{"formula": "Li2HOCl", "sg": "Pnma", "xc": "DFT (PBE)", "mean atomic volume [Å³/atom]": 15.1}
{"formula": "α-PbF2", "case": "(001) plane strained biaxially by +1.2%", "measured": "unstrained PbF2 (Pnma): volume = 15.91 Å³/atom (diffraction)", "xc": "vdW-DF-cx", "mean atomic volume [Å³/atom]": 16.2}
{"formula": "rutile TiO2", "sg": "P42/mnm", "case": "ε_[001] = +2%, uniaxial", "measured": "unstrained TiO2 (P42/mnm): volume = 10.39 Å³/atom (diffraction)", "xc": "MACE-MPA-0 (machine-learned potential)", "mean atomic volume [Å³/atom]": 10.7}
{"formula": "KNa3In2Al2", "sg": "P-4m2", "case": "ε_[110] = +1%, uniaxial", "xc": "MACE-MPA-0 (machine-learned potential)", "mean atomic volume [Å³/atom]": 25.4}
{"formula": "ordered Sn0.5Si0.5O2", "sg": "C2", "case": "ε_[010] = +0.8%, uniaxial", "xc": "SevenNet-0 (machine-learned potential)", "mean atomic volume [Å³/atom]": 19.2}
{"formula": "TiRhCoAl", "sg": "Pmmm", "xc": "DFT (PBEsol)", "mean atomic volume [Å³/atom]": 13.0}
{"formula": "ordered Mg0.25Zn0.75O", "sg": "P3m1", "case": "under 3 GPa pressure", "xc": "DFT (PBEsol)", "mean atomic volume [Å³/atom]": 11.6}
{"formula": "AlB2N3", "sg": "P63/mcm", "xc": "rev-vdW-DF2", "mean atomic volume [Å³/atom]": 11.0}
{"formula": "B4 MgO", "measured": "MgO (Fm-3m): volume = 9.34 Å³/atom (296 K, diffraction)", "xc": "PET-OMat-S (machine-learned potential)", "mean atomic volume [Å³/atom]": 12.2}
{"formula": "K4HgCS", "sg": "R3m", "xc": "DFT (PBEsol)", "mean atomic volume [Å³/atom]": 29.8}
{"formula": "Heusler-type Mn3Si", "measured": "volume = 11.71 Å³/atom (diffraction)", "xc": "DFT (PBEsol)", "remark": "doubtful", "mean atomic volume [Å³/atom]": 10.9}
{"formula": "MgNiO2", "sg": "R-3m", "xc": "rigid-ion Morse (force field)", "mean atomic volume [Å³/atom]": 9.4}